| Formula | Space group | System | Theory | Result | experiment |
|---|---|---|---|---|---|
| NaNbTe2 | #194 | - | an independent-particle absorption spectrum (r2SCAN+rVV10, shifted to G0W0's gap) | calculated optical absorption edge minus bandgap 0.45 eV | - |
| Br2Sb2Zn | #166 | - | r2SCAN with independent particles and rev-vdW-DF2's gap | IPA optical dielectric constant 9.91; polarization-dependent absorption edge shift 0.33 eV | - |
| HLi | #194 | temperature: 600, bands: hse06, carriers: holes, doping: 20 | perturbation theory (r2SCAN) | optical dielectric constant (AMSET input) 3.7 | - |
| KS2Sb | #15 | - | DFT-HSE06 | calculated lowest direct bandgap 2.25 eV | band gap = 1.67 eV (polycrystal, 300 K, database entry flagged as not calculated) |
| NaSeO2F | Cc | - | DFT-r2SCAN | mass per unit volume 3.37 g cm⁻³; signed distance to the hull of all other phases (positive above) 41 meV per atom; crystal binding energy relative to isolated atoms 3.60 eV per atom | - |
| AsKS2 | #9 | - | r2SCAN+rVV10 | mass per unit volume 2.41 g cm⁻³; crystal binding energy relative to isolated atoms 3.28 eV per atom | - |
| Ba2CuO4Sc | #123 | - | PBEsol, harmonic | PBEsol frequency of the lowest zone-center optical mode (imaginary given as negative) 76 cm^-1; highest zone-centre vibrational frequency in PBEsol neglecting LO–TO splitting 684 cm^-1; lowest phonon frequency at cell-doubling q-points (PBEsol, negative if imaginary) 25 cm^-1; PBEsol minimum phonon frequency ω_min (negative if imaginary, otherwise set to 0) 0 cm^-1; upper edge of the PBEsol phonon spectrum 744 cm^-1; ⟨ω_ph⟩ from PBEsol 259 cm^-1 | - |
| LiTi2Al3 | Cmmm | - | DFT-PBEsol | V/N 15 Å³/atom | - |
| CuScTe2 | #156 | - | DFT-HSE06 | formation enthalpy -1.0 eV per atom | - |
| N2SrTh | #194 | - | r2SCAN+rVV10 | formation enthalpy -1.6 eV per atom | - |
| Li2N4W2Zn | #156 | - | DFT-r2SCAN | magnetic moment 0.0 Bohr magnetons per atom | - |
| BaB2C5 | C2 | - | DFT-PBEsol | formation enthalpy -0.2 eV per atom | - |